Crystal & Symmetry & Case & Theory & Remark & Cell volume per atom [Å3/atom] & experiment \\
\hline
Ag2Au6BiSb & C2 & - & HSE & - & 19.5 & - \\
NiPdIn2 & Pmm2 & -0.5% biaxial strain in the (001) plane & MACE-MPA-0 (machine-learned potential) & - & 16.7 & - \\
KTlAu2I4 & I222 & - & DFT-LDA & - & 33.7 & - \\
WRu4Al3 & I4/mmm & - & PET-OMat-S (machine-learned potential) & - & 13.9 & - \\
monteponite (CdO) & - & (001) biaxial strain, ε = -1% & r²SCAN & - & 13.1 & unstrained CdO (Fm-3m): volume = 12.94 Å³/atom (diffraction) \\
C20H16Br2 & P-1 & - & r2SCAN+D3(BJ) & doubtful: the cell isn't fully relaxed & 10.3 & volume = 10.60 Å³/atom (133 K, diffraction) \\
Nb2TiTa2C5 & R3m & under an applied pressure of 8 GPa & PET-MAD-S 1.6 (machine-learned potential) & - & 10.7 & - \\
Rh6Pt & C2/m & - & MACE-MPA-0 (machine-learned potential) & - & 14.3 & - \\